Computed values

| crystal | symmetry | theory | K0 [GPa] | measured |
|---|---|---|---|---|
| Ag2S (silver sulphide) | Cmcm, #63 | r2SCAN | 35 | - |
| Bi6RuO12 | P-1, #2 | r2SCAN | 81 | - |
| Ru3AlGe2 | P4/mmm | r2SCAN | 232 | - |
| CaCu6Ga6 | Immm, #71 | r2SCAN | 110 | - |
| ZrSiSb | P4/nmm, #129 | r2SCAN | 112 | - |
| MgVO3 | Cmcm, #63 | r2SCAN+U | 120 | - |
| CrFe4Co | P4/mmm, #123 | r2SCAN | 173 | - |
| tetragonal LaC2 | I4/mmm | r2SCAN | 97 | bulk modulus = 76.3 GPa (tetragonal CaC2-type, 300 K, synchrotron powder XRD in diamond anvil cell) |
| CuSiF6 (copper fluorosilicate) | P-1, #2 | r2SCAN | 42 | - |
| Y3Mg3RhCuAu | P-6 | r2SCAN | 73 | - |
| Ca4SnS5 | I4 | r2SCAN | 58 | - |
| ZnC | P-3m1 | r2SCAN+rVV10 | 90 | - |